Within DFT-r2SCAN, Ta$_{5}$Fe (space group P4/mmm) is found to have a net magnetic moment μ of 0.10 μ_B/atom.

Within DFT-HSE06, CrMnAl (space group I4mm) (remark: doubtful: it includes the strain energy of another functional's geometry) is found to have an enthalpy of formation of 0.74 eV atom⁻¹.

WMo$_{2}$O$_{8}$ (space group P$\bar{3}$m1) was studied in r²SCAN+rVV10, where its electronic DOS in a window of about ±0.4 eV centered on the Fermi energy equals 0.271 states/eV per atom.

Within DFT (LDA), CdH$_{2}$F$_{4}$ (space group Fddd) is found to have an average electron effective mass of 0.48 m₀.

Within vdW-DF-C09, BaZn$_{2}$As$_{2}$ (space group P$\bar{3}$m1) is found to have a volume of 23.8 Å³ per atom. In experiments on BaZn2As2 (Pnma), the volume is 23.19 Å³/atom (diffraction).

ordered SnS$_{1.25}$Se$_{0.5}$Te$_{0.25}$ (space group P3m1) (uniaxial strain ∥ [11$\bar{2}$0]: -1.5%) was studied in r²SCAN+D3(BJ), where its mean transverse normal strain equals 0.424 %.

Within DFT-r2SCAN, In$_{2}$Si$_{2}$O$_{7}$ (space group Fd$\bar{3}$m) (under +3.6% shear between [001] and [110]) (remark: doubtful) is found to have a m$_{h}$* (harmonic average over directions) of 1.656 m₀.

SbNS2Cl6 (space group Immm) (at 8 GPa) was studied in PBEsol+D3, where its calculated minimum direct band gap equals 0.838 eV.

Within DFT-HSE06, tetragonal CaTiO$_{3}$ perovskite (remark: doubtful) is found to have an average electron effective mass of 0.77 m₀.

Within DFT-r2SCAN, YTaN2O (space group C2/m) is found to have a m$_{h}$* (harmonic average over directions) of 0.377 m₀.

HfMnCrO$_{6}$ (space group P312) was studied in DFT-r2SCAN (remark: doubtful), where its electronic DOS in a window of about ±0.2 eV centered on the Fermi energy equals 0.393 states/eV per atom.

Sc4Pt3In (space group R-3m) was studied in PET-OMat-S (machine-learned potential) (remark: without LO-TO splitting), where its highest phonon wavenumber at q = 0 (without LO–TO splitting) equals 234 cm^-1.